Computed values

crystal, space group, system, method, remark, result, expt.
TiCo4Al3, P4/mmm, +1.2% biaxial strain in the (110) plane, r²SCAN, -, theoretical band gap 0.00 eV, -
NaSrRhF6, P312, -, TPSS, -, theoretical band gap 2.46 eV, -
Pb4CdS3Se2, "R3m, rhombohedral", (11-20) plane strained biaxially by -0.75%, GGA-PBEsol, -, theoretical band gap 0.32 eV, -
Co2Pt4AuCu, "P4mm, tetragonal", (110) plane strained biaxially by +1.5%, HSE, -, theoretical band gap 0.00 eV, -
Sr2ZrTaO6, Fm-3m, -, GGA-PBEsol, -, VRH Poisson's ratio 0.301; polycrystalline longitudinal elastic wave velocity v_l 6.587 km s⁻¹; polycrystalline shear wave velocity 3.514 km s⁻¹; Θ_D (elastic) 490.7 K, -
Y4PtAl3, "Pmm2, orthorhombic", (010) plane strained biaxially by -1.5%, MACE-MPA-0 (machine-learned potential), -, atomic volume 23.8 A^3/atom, -
PtCu3Al6, "P3m1, trigonal", (0001) plane strained biaxially by +2.4%, DFT-LDA, -, average DOS within approximately ±0.2 eV of the Fermi level 0.278 states/eV per atom, -
C10H4N2S2, "P-1, triclinic", pressure: 4 GPa, r²SCAN+D3(BJ), -, harmonic mean of the directional hole effective masses 1.178 m_0, -
Sc5OsPd4, P4/mmm, -, GGA-PBEsol, without LO-TO splitting, highest Γ-point phonon frequency 318 1/cm, -
Ti6Nb3FeRu2, "Cmmm, orthorhombic", uniaxial strain ∥ [100]: -3%, MACE-MPA-0 (machine-learned potential), -, atomic volume 15.8 A^3/atom, -
SiC (carborundum), "P3m1, trigonal", -, B1WC, -, theoretical band gap 2.70 eV, "SiC (hexagonal, P63mc): band gap = 3.0 eV (300 K)"
KBiSn2O6, "R3, rhombohedral", fixed KBiTi2O6 cell, HSE, -, theoretical band gap 4.07 eV, -
Mg4Ir3RhPt4Zn4, "P-43m, cubic", -, SCAN+rVV10, -, theoretical band gap 0.00 eV, -
Bi2SO5, P1, at 7.5 GPa, HSE, -, distance from S to its farthest first-shell neighbor 1.518 angstrom; volume strain ε_V -12.02 %, -
MnFeNiB, "I-4, tetragonal", -, GGA-PBE, -, highest spin magnetic moment among all atomic sites 1.760 μB, -
MgRuIrSn, F-43m, -, HSE, -, atomic volume 15.4 A^3/atom, -
Sr4Mg4Ga3Sn, "Pm, monoclinic", -, GGA-PBEsol, -, heat of formation -0.39 eV/atom, -
Cu12Ga3Ge, "Fmm2, orthorhombic", (100) plane strained biaxially by +1%, r²SCAN, -, unit-cell parameter a 8.310 angstrom; lattice parameter b 10.46 angstrom; c 9.103 angstrom; volumetric mass density 8.763 g/cm³; mean nearest-neighbour (NN) spacing 2.561 angstrom; shortest Ga–X distance (X in the first shell) 2.557 angstrom, -
TlAlPo2, "I4/mcm, tetragonal", (001) plane strained biaxially by +4.5%, PET-MAD-S 1.6 (machine-learned potential), -, ΔE vs. the undeformed cell 15.86 meV/atom; ⟨σ_∥⟩ (tension positive) 1.587 GPa, -
Na2ScSbSe2S2, P2/m, -, PET-MAD-S 1.6 (machine-learned potential), -, atomic volume 23.1 A^3/atom, -
MgV2O5, Cmcm, "+2.4% uniaxial strain along [001], other dimensions held", HSE, -, theoretical band gap 3.44 eV, -
Ir5Co7, "P3m1, trigonal", -, PBEsol+DMFT, not the ground state, largest persistent d-electron local moment in the paramagnet 0.879 μB; instantaneous d-shell moment (maximum over sites) 1.649 μB; mass enhancement m*/m 2.018, -
YLiO2, "P63/mmc, hexagonal", -, HSE, -, average electron effective mass 0.52 m_0, -
TlGaSeTe, "R3m, rhombohedral", -, HSE06+D3(BJ), -, atomic volume 28.8 A^3/atom, -
Ta6W5Mo, Immm, -, GGA-PBEsol, -, Θ_D (elastic) 279.2 K, -
ε-indium(II) selenide, -, uniaxial strain ∥ [11-20]: +1.2%, r²SCAN+D3(BJ), -, theoretical band gap 0.74 eV, "unstrained InSe (P-6m2): band gap = 1.31 eV (4 K, near-band-edge photoluminescence peak)"
ZrTiN2, "P2/m, monoclinic", -, DFT-LDA, -, average DOS within approximately ±0.4 eV of the Fermi level 0.430 states/eV per atom, -
Ti2Fe2Ir2AlGa, "P-4m2, tetragonal", -, r²SCAN, -, atomic volume 13.2 A^3/atom, -
La6CuPdAl6Si4, "P-62m, hexagonal", -, PET-MAD-S 1.6 (machine-learned potential), -, atomic volume 22.3 A^3/atom, -
YCuSnS3, "P21/m, monoclinic", (001) plane strained biaxially by +1.5%, GGA-PBEsol, -, ΔE vs. the undeformed cell 2.328 meV/atom; ⟨σ_∥⟩ (tension positive) 1.175 GPa, -
C4H9PO4Se, "Pc, monoclinic", -, optB88-vdW, doubtful: it includes the strain energy of another functional's geometry, heat of formation -0.44 eV/atom, -
NbPtSe2Te2, "P-3m1, trigonal", -, r²SCAN+rVV10, -, atomic volume 24.4 A^3/atom, -